{"compound": "stannite-type Cu2ZnGeS4", "system": "Ir incorporated on the Zn sublattice (Ir_Zn), site fraction 1/4", "method": "optB86b-vdW", "remark": "doubtful: it includes the strain energy of another functional's geometry", "ΔE_sub [eV]": 2.7}
{"compound": "monoclinic InSbS", "space_group": "C2/m", "system": "atomically thin sheet, 2-layer", "method": "rVV10", "electron affinity [eV]": 4.2}
{"compound": "uraninite (UO2)", "measured": "ordered moment 1.74 μB (fluorite, for U, 5 K)", "method": "DFT-PBEsol", "largest atomic spin magnetic moment [μB]": 1.625}
{"compound": "BaCu2GeS4", "space_group": "P3121", "system": "neutral H interstitial, 24-atom cell", "method": "DFT-PBEsol", "remark": "doubtful", "total spin moment m_s of the cell [μB]": 0.417, "largest atomic spin magnetic moment [μB]": 0.074}
{"compound": "monoclinic Ta2WMo2Si3", "space_group": "C2/c", "system": "Ti incorporated on the Ta sublattice (Ti_Ta), site fraction 1/8", "method": "r2SCAN+SOC", "N(E) within ~0.4 eV of E_F [states/eV per atom]": 0.473}
{"compound": "rhombohedral Hf6NbC7", "space_group": "R-3m", "system": "neutral interstitial C (C_i), 42-atom supercell, referenced to the pure elements", "method": "DFT-PBEsol", "E_form [eV]": 4.2}
{"compound": "tetragonal Ru2AlSi", "space_group": "P4/mmm", "system": "(1 1 0) surface, 4.1 Å thin film", "method": "MS-B86bl", "N(E) within ~0.2 eV of E_F [states/eV per atom]": 0.906}
{"compound": "rhombohedral FePt2Ni2", "space_group": "R3m", "system": "(11-20) surface, 5.3 Å thin film", "method": "r2SCAN+rVV10", "electron work function [eV]": 4.8}
{"compound": "antifluorite Na2Se", "system": "neutral H interstitial (H_i), 24-atom supercell", "method": "GW (G₀W₀@r2SCAN)", "theoretical width of the largest electronic gap close to E_F [eV]": 2.283, "theoretical electronic gap between occupied and empty levels [eV]": 2.283}
{"compound": "tetragonal Rb2PdI2Br4", "space_group": "I4/mmm", "system": "Te incorporated on the Br sublattice (Te_Br), site fraction 1/16", "method": "DFT-PBEsol", "remark": "doubtful", "ΔE_sub [eV]": 1.2}
{"compound": "beta-InSe", "space_group": "P6_3/mmc", "system": "C incorporated on the In sublattice (C_In), site fraction 1/16", "method": "SevenNet-l3i5+D3(BJ) (machine-learned potential)", "ΔE_sub [eV]": 4.4}
{"compound": "rhombohedral Fe3Ga2", "space_group": "R-3m", "system": "(10-11) surface, 4.2 Å thin film", "method": "DFT-PBEsol", "surface energy per unit area [J/m^2]": 1.9}
{"compound": "rhombohedral Rb5CuSb2", "space_group": "R-3m", "system": "Eu incorporated on the Rb sublattice (Eu_Rb) (next to 8 Rb and 6 Sb), site fraction 1/20", "method": "LC-ωPBE", "total spin moment m_s of the cell [μB]": 8, "largest atomic spin magnetic moment [μB]": 7.106}
{"compound": "hexagonal Ta2MoN3", "space_group": "P-6m2", "method": "HISS", "theoretical E_gap [eV]": 0.0}
{"compound": "monoclinic Cs2Cd2SPo2", "space_group": "C2/m", "system": "(0 1 0) surface, 4.7 Å thin film", "method": "hybrid DFT (HSE06)", "average nearest-neighbor distance [Å]": 2.860, "distance between the top and bottom atomic planes of the slab [Å]": 3.135, "smallest interatomic separation [Å]": 2.433}
{"compound": "monoclinic Sr2Au3Ag", "space_group": "Cm", "system": "(0 1 0) surface, 4.7 Å thin film", "method": "DFT-PBEsol", "surface energy per unit area [J/m^2]": 0.9}